Simulation summary

| Compound | Space group | System | measured | Method | Calculated bandgap [eV] |
|---|---|---|---|---|---|
| V2B3 | Cmcm | - | - | r²SCAN | 0.00 |
| 3C-SiC | F-43m | +1.2% shear strain between [001] and [110] | unstrained SiC (cubic 3C zincblende, F-43m): band gap = 2.4 eV | GW (G0W0@PBE) | 2.18 |